Compound  Symmetry  System  Functional  Remark  Result  lab value
InGaSb2  P3m1  +2% (0001) biaxial strain  GGA-PBE  without LO-TO splitting  top optical phonon 184 cm⁻¹  -
Zn2NCl  P3m1  -  GGA-PBE  doubtful: the gap is so narrow that the bands may be crossed or inverted  calculated smallest direct gap 0.073 eV  Zn2NCl (Pna21): band gap = 3.21 eV
HfSnO4  P-4m2  -  GGA-PBEsol  -  mean electron mass 0.29 electron masses  -
MoMn5Ir2  Amm2  biaxially strained by +1.6% in the (010) plane, cell otherwise fixed  GGA-PBEsol  -  mean distance to the nearest neighbour 2.484 Å; shortest distance from Mn to its first shell of neighbours 2.442 Å; longest distance from Mn to its first shell of neighbours 2.822 Å  -
P2Te3  Pnma  -2% (100) biaxial strain  PBE+D3(BJ)  -  longest distance from Te to its first shell of neighbours 3.011 Å; strain normal to the (100) plane 1.526 %  -
SnHgSeTe  Pm  -  DFT-LDA  -  volume 26 Å³ per atom  -
Na2SrPbS4  I-42m  -  MS2  doubtful: it includes the strain energy of another functional's geometry  energy of formation -1.1 eV per atom  -
BaTiO3  Cmcm  at 4 GPa  rigid-ion Morse (force field)  -  bulk modulus 152 GPa  BaTiO3 (P4mm) at ambient pressure: bulk modulus = 162 GPa
Ba3TaTi2O9  P4/mmm  -  GGA-PBEsol  -  density of states within about 0.4 eV of the Fermi level 0.184 states/eV per atom  -
WMoSe4  P-6m2  +1.6% (0001) biaxial strain  rev-vdW-DF2  -  lattice constant a 3.355 Å; lattice constant c 12.96 Å; density 7.827 g/cm³; mean distance to the nearest neighbour 2.553 Å; shortest distance from Se to its first shell of neighbours 2.551 Å; longest distance from Se to its first shell of neighbours 2.556 Å  -
ZnS  P6_3mc  -0.8% (11-20) biaxial strain  GGA-PBEsol  -  mean electron mass 0.17 electron masses  unstrained ZnS (phase not stated): electron mass = 0.28 m_e (at Γ)
SnNiPF  P4/mmm  -  GGA-PBE  -  elastic constant C12 34.63 GPa; elastic constant C13 38.50 GPa; elastic constant C33 266.7 GPa; elastic constant C44 14.45 GPa; largest spin moment on one atom 0.689 μB; Poisson's ratio (Hill average) 0.313  -
NaCuBr2  R-3m  -  r2SCAN+rVV10  doubtful  hole mass (harmonic mean over directions) 1.705 m_e  -
WReSe4  -  atomically thin sheet  r2SCAN+rVV10  -  density of states within about 0.2 eV of the Fermi level 0.318 states/eV per atom  -
cubic perovskite PbSnO3  Pm-3m  -  GGA-PBE  -  lattice constant a 4.126 Å; density 8.838 g/cm³; mean distance to the nearest neighbour 2.234 Å  PbSnO3 (phase not stated): density = 8.1 g/cm³
LaTaO4  Cmmm  -  GGA-PBEsol  -  volume 15 Å³ per atom  LaTaO4 (Cmc21): volume = 13.63 Å³/atom (diffraction)
ReO3-type WO3  -  -  PET-MAD-S 1.6 (machine-learned potential)  -  shear modulus (Hill average) 117.5 GPa; Young's modulus (Hill average) 299.2 GPa; elastic constant C11 572.3 GPa; elastic constant C12 43.14 GPa; elastic constant C44 63.45 GPa  -
SrMnO3  I4/mcm  -  GGA-PBE  -  largest spin moment on one atom 2.525 μB  SrMnO3 (cubic perovskite, Pm-3m): ordered moment = 2.6 μB (for Mn)
MnBN2  P-6m2  -  PET-OMat-S (machine-learned potential)  doubtful: it includes the strain energy of another functional's geometry  energy of formation 0.0 eV per atom  -
NbRu2Al  Fm-3m  -  RPBE  -  density of states within about 0.2 eV of the Fermi level 0.067 states/eV per atom  -
Hg2ZnTe3  Imm2  under uniaxial strain of +3% in the [010] direction  Stillinger-Weber (force field)  -  volume 32 Å³ per atom  -
BiGaO3  C2/m  -  GGA-PBEsol  doubtful  calculated smallest direct gap 1.940 eV  -
Tl5Sb4Bi  Cm  -  r2SCAN+rVV10  doubtful: it includes the strain energy of another functional's geometry  energy of formation 0.2 eV per atom  -
rosiaite-type CaSb2O6  -  +0.8% (10-10) biaxial strain  GGA-PBEsol  -  calculated smallest direct gap 3.086 eV  -